Calculations on HfNbN2 (space group P-6m2) with revPBE yield an energy of formation of -1.4 eV per atom.
With DFT (PBEsol), we obtain for NaAlGe (space group P4/nmm) an energy of formation of -0.2 eV per atom.
In experiments on TaC (Fm-3m), the formation enthalpy is -146.5 kJ/mol, or -0.7592 eV/atom (298 K). Calculations on B1 TaC with DFT (r2SCAN) yield an energy of formation of -0.7 eV per atom.
As measured, CdTiO3 (R-3) has a formation enthalpy of -1231 kJ/mol (298 K, Barin's thermochemical tables). With DFT (PBE), we obtain for ilmenite CdTiO3 (space group R-3) an energy of formation of -2.3 eV per atom.
Experimentally, TiRu (Pm-3m) has a formation enthalpy of -154 kJ/mol (by calorimetry). With DFT (r2SCAN), we obtain for CsCl-type TiRu an energy of formation of -0.9 eV per atom.
Calculations on BaGe2 (space group P-3m1) with DFT (PBEsol) yield an energy of formation of -0.6 eV per atom.
With DFT (PBEsol), we obtain for YGaN2 (space group P3m1) an energy of formation of -0.9 eV per atom.
With DFT (PBE), we obtain for ZrSiC2 (space group P3m1) an energy of formation of 0.0 eV per atom.
Calculations on WNbC2 (space group Pmm2) with DFT (r2SCAN) yield an energy of formation of -0.2 eV per atom.
Calculations on TaGa3 (space group I4/mmm) with vdW-DF2 (remark: doubtful: it includes the strain energy of another functional's geometry) yield an energy of formation of 0.3 eV per atom.
Calculations on Ca2PCl (space group R-3m) with PET-OMat-S (machine-learned potential) yield an energy of formation of -1.7 eV per atom.
With PBE+D3(BJ), we obtain for ordered Mg0.25Zn0.75F2 (space group Immm) (remark: doubtful: it includes the strain energy of another functional's geometry) an energy of formation of -2.6 eV per atom.